DFT results

Compound & Symmetry & Case & Theory & Result & measured \\
\hline
ScIrRu$_{2}$ & P4/mmm & - & LAK & electronic density of states near the Fermi level (within about 0.2 eV) 1.089 states/eV per atom; Fermi-surface average of v$_{F}$ 4.132 10⁵ m/s & - \\
Nb$_{4}$Rh$_{4}$As$_{3}$P & Pm & - & DFT-HSE06 & heat of formation -0.91 eV per atom & - \\
MgCoIrSn & F$\bar{4}$3m & with the lattice vectors of MgRuIrSn & optB86b-vdW+SOC & electronic density of states near the Fermi level (within about 0.2 eV) 0.495 states/eV per atom; maximum atom-resolved spin moment 0.439 μ_B; largest orbital moment magnitude on any atom 0.011 μ_B & - \\
In5PAs4 & Imm2 & - & GFN1-xTB (tight binding) & volume 27.8 A^3/atom & - \\
Pb3ZnSe3Te & Pm & - & DFT-r2SCAN & volume 34.9 A^3/atom & - \\
B2Al2AsSb3 & Fmm2 & - & BEEF-vdW & electronic density of states near the Fermi level (within about 0.2 eV) 0.022 states/eV per atom & - \\
In$_{3}$S$_{4}$ & Cmmm & - & DFT (LDA) & volume 22.0 A^3/atom & In3S4 (Fd-3m): volume 22.02 Å³/atom (diffraction) \\
SrYAuS$_{3}$ & C2/m & - & DFT-PBEsol & shortest interatomic distance involving Au 2.472 Å & - \\